Simulation summary

With DFT (PBEsol), we obtain for GeSi2N4 [Cc] (-3% uniaxial strain along [001]) a volume of 10 Å³/atom. Calculations on ordered Ga0.5In0.5N [P4/mmm] (at 3 GPa) with DFT (PBE) yield a volume of 11 Å³/atom. With PET-MAD-S 1.6 (machine-learned potential), we obtain for Ag3Cu3Sn2 [Pm] a volume of 17 Å³/atom. Calculations on IrPt [R-3m] with MACE-MPA-0 (machine-learned potential) yield a volume of 15 Å³/atom. Calculations on ordered AlP0.5As0.5 [R3m] with DFT (PBE) yield a volume of 22 Å³/atom. With GFN1-xTB (tight binding), we obtain for Ga3PAs2 [Pmm2] (+1% biaxial strain in the (100) plane) a volume of 24 Å³/atom. Calculations on alpha-Ga2O3 [R-3c] (+1% biaxial strain in the (0001) plane) with DFT (PBE) yield a volume of 10 Å³/atom. In experiments on unstrained Ga2O3 (C2/m), the volume is 10.44 Å³/atom (273 K, diffraction). Calculations on LaYGeI2 [R3m] (+3% biaxial strain in the (0001) plane) with DFT (LDA) yield a volume of 34 Å³/atom.